Computed values

PBE+D3(BJ) predicts that the point defect P_i^{×} in Al2BP3 (#119) (30-atom cell) has a total spin magnetic moment of the cell of 0.989 Bohr magnetons and a maximum site-projected spin moment of 0.087 Bohr magnetons. PET-OMat-S (machine-learned potential) predicts that the (111) Co3Mn surface (#221) (3.9 Å film) has a surface energy γ of 2.18 J m-2. LDA predicts that the (110) NiCoFe2 surface (#123) (6.2 Å film) (remark: doubtful: it includes the strain energy of another functional's geometry) has a surface energy γ of 2.73 J m-2. PBEsol gives the (11-20) surface of WC-type NbN (P-6m2) (8.9 Å film) (remark: doubtful: it includes the strain energy of another functional's geometry) a surface energy γ of 3.20 J m-2. r2SCAN predicts that the point defect Al_Ga^{×} (site 1 of 2) in AlGaP2 (#160) (under -2.4% of biaxial strain in the (0001) plane ({111} on the underlying cubic axes), 32-atom cell, from the pure elements) (remark: doubtful: it includes the strain energy of another functional's geometry) has an energy of formation of -0.44 eV. PBE predicts that the (001) Al12W surface (#204) (3.8 Å film) (remark: doubtful: it includes the strain energy of another functional's geometry) has a surface energy γ of 1.23 J m-2. PET-MAD-S 1.6 (machine-learned potential) predicts that Bi substituting for Mg in MgZn3O4 (P3m1) (1 in 4) has a substitution energy E_sub of 5.83 eV. LDA predicts that the point defect As_Si (next to 1 Co, 3 Si and 3 V) in Co2VSi6 (#164) (1 in 24) has a D(E) averaged from about 0.4 eV below to about 0.4 eV above EF of 0.452 states/eV per atom. r2SCAN+D4 predicts that a 2D sheet of diantimony triselenide (#62) (2 layers) has an E_vac − E_VBM of 5.26 eV. In the lab, Sb2Se3 (orthorhombic, Pbnm setting, Pnma) shows an ionisation energy of 5.13 eV ((100) face, XPS valence band edge and secondary electron cut-off). PBEsol gives hcp yttrium (#194) a D(E) averaged from about 0.4 eV below to about 0.4 eV above EF of 1.651 states/eV per atom, an unscreened plasma energy averaged over polarisation directions of 4.186 eV, an ab-plane unscreened plasma frequency of 3.525 eV, a Drude plasma frequency for light polarized along c of 5.263 eV, a mean ρ0 × λ over crystal directions of 9.774 10⁻¹⁶ Ω m² and an in-plane ρλ product of 13.86 10⁻¹⁶ Ω m². MACE-MPA-0 (machine-learned potential) predicts that the point defect Bi_Hf in Ti2ZrHfO8 (#35) (1 in 4) has a substitution energy E_sub of 7.72 eV. PBEsol predicts that the (110) GeBiTe2 surface (#10) (12.3 Å film) has an average nearest-neighbor distance of 2.867 Å, a slab thickness d between the centres of the outermost atoms of 9.636 Å and a shortest interatomic distance of 2.734 Å. PBE gives the (010) Ni2GeSi surface (#26) (5.7 Å film) a D(E) averaged from about 0.2 eV below to about 0.2 eV above EF of 0.653 states/eV per atom. PBE gives Zn substituting for Cu (next to 8 Ni and 4 Sn) in Ni3AgCu2Sn2 (Cmmm) (25% Zn) a cell parameter a of 8.648 Å, a cell parameter along the b axis of 12.50 Å, a c-axis length of 4.336 Å, an average bond length at the dopant site (12 nearest neighbors) of 2.779 Å and a per-atom volume change ΔV/V0 of 1.146 %. PW91 gives the (111) palladium surface (#225) (17.9 Å film) (remark: doubtful: it includes the strain energy of another functional's geometry) a surface energy γ of 1.29 J m-2. Experimentally, Pd (fcc, Fm-3m) has a mean surface energy of 2.1 J/m². LAK predicts that Sr2Sb2BiP (#74) (remark: doubtful: it includes the strain energy of another functional's geometry) has an energy relative to the composition-weighted average of SrSbP and SrSbBi in their P4/nmm forms of 44.07 meV atom⁻¹. r2SCAN predicts that the point defect V_N^{×} (site 2 of 2) in Ti4CN3 (#65) (32-atom cell) has a mean outward relaxation of the nearest neighbours around the defect of 0.066 Å and a max. displacement of host atoms of 0.073 Å. PBE predicts that the point defect Te_P (site 1 of 3) in a sheet of germanium monophosphide (1 in 18) (remark: doubtful) has an electron work function of 4.16 eV. r2SCAN gives a (10-11) surface slab of trinickel disulphide (about 8 Å thick) a D(E) averaged from about 0.2 eV below to about 0.2 eV above EF of 0.580 states/eV per atom. PBEsol predicts that Zn2HgS2Se (#44) (remark: doubtful) has a directionally averaged hole effective mass (harmonic mean) of 0.211 m_e. PBEsol gives SnGeSe4 (#82) an atomic volume of 28.5 A^3/atom. PBE predicts that the point defect Cu_i^{×} in cadmium monoxide (#44) (under -1% of biaxial strain in the (110) plane, 32-atom cell, O-rich) (remark: doubtful: it includes the strain energy of another functional's geometry) has an energy of formation of 1.85 eV. r2SCAN predicts that Li substituting for Zn in Cu2ZnGeTe4 (I-4) (1 in 5) has a computed energy of the lowest unoccupied state relative to the highest occupied state of 0.000 eV. PBE+D3(BJ) predicts that Sb substituting for S (site 1 of 2) in Sn3S2Se4 (Cm) (1 in 6) has a substitution energy E_sub of 1.55 eV. PBEsol predicts that the point defect V_In^{×} (site 2 of 2) in AlGaIn2S6 (#146) (30-atom cell, from the pure elements) has an energy of formation of 4.98 eV. PET-MAD-S 1.6 (machine-learned potential) gives Th3ScAs4 (Pm-3m) an isotropic aggregate VS of 2.585 km s⁻¹ and a θD^el of 288.7 K. PBE gives the (010) surface of beta-FeB (Pnma) (5.9 Å film) a net magnetization of 0.70 μ_B/atom. revPBE gives the (010) MoWGe2Si2 surface (#38) (4.6 Å film) (remark: doubtful: it includes the strain energy of another functional's geometry) a surface energy γ of 1.68 J m-2. r2SCAN gives the point defect Cu_Zn (site 1 of 5) in Zn5CdO6 (#156) (1 in 15) (remark: doubtful: it includes the strain energy of another functional's geometry) a substitution energy E_sub of 2.68 eV. PW91 gives the (001) surface plane of stishovite (silicon(IV) oxide) (#136) (6.7 Å film) (remark: doubtful: it includes the strain energy of another functional's geometry) a surface energy γ of 2.83 J m-2. As measured, SiO2 (phase not stated) has a mean surface energy of 0.307 J/m² (silica). LDA predicts that ZrOs (Pm-3m) (remark: doubtful: it includes the strain energy of another functional's geometry) has a formation energy from the elements of -0.54 eV/atom. PBE gives MoSiC2 (P3m1) a D(E) averaged from about 0.4 eV below to about 0.4 eV above EF of 0.416 states/eV per atom.